Calculated properties

Formula  Space group  Case  experiment  Theory  Remark  Result
ScB2N3  C2/m  -  -  DFT-LDA  -  mean atomic volume 11 Å³ per atom
InAlBi2  R-3m  +1.5% uniaxial strain along [0001]  -  DFT (PBE)  -  mean atomic volume 29 Å³ per atom
MgZnO2  R3m  +0.5% biaxial strain in the (0001) plane  -  DFT (PBE)  -  mean atomic volume 12 Å³ per atom
NbTaLiKO₆  R3  -  -  DFT (PBE)  -  mean atomic volume 13 Å³ per atom
Ni₁₂PtFeMn₂  Pmmm  under biaxial strain of +2% in the (010) plane  -  DFT (PBEsol)  -  cell length a 3.587 Å; lattice parameter b 6.897 Å; cell parameter along the c axis 7.224 Å; ρ_calc 9.898 g/cm³; average nearest-neighbour interatomic distance 2.470 Å; shortest Fe nearest-neighbour distance 2.443 Å
zinc-blende BP  F-43m  +1.2% biaxial strain in the (110) plane  unstrained BP (F-43m): static permittivity = 11  DFT (PBEsol)  -  total (electronic + ionic) dielectric constant 9
rutile germanium oxide  -  -  highest zone-centre phonon = 870 cm⁻¹ (rutile, B2g Raman)  r2SCAN meta-GGA  without LO-TO splitting  highest-frequency Γ mode without LO–TO splitting 853 cm^-1
zirconium orthogermanate  R3̄m  +3.6% [11̄00]/[0001] shear strain  -  r2SCAN meta-GGA  doubtful  harmonic average of the effective mass of holes over crystal directions 2.485 m_0
AlSc₃N₄  I4/mmm  under biaxial strain of +1% in the (001) plane, other dimensions fixed  -  PET-MAD-S 1.6 (machine-learned potential)  without LO-TO splitting  highest-frequency Γ mode without LO–TO splitting 612 cm^-1
HfCrAs4  Cm  -  -  DFT (PBEsol)  -  calculated band gap 0.0 eV
MgSc2C2  P-6m2  -0.5% biaxial strain in the (0001) plane  -  HSE06 hybrid DFT  -  calculated Eg^dir 0.677 eV
YTlTe2  I4/mcm  -  -  DFT (PBEsol)  doubtful: the cell is unstable against strain in DFT  elastic modulus C11 33.86 GPa; elastic modulus C12 7.12 GPa; elastic modulus C13 13.80 GPa; elastic modulus C33 71.19 GPa; elastic modulus C44 -40.55 GPa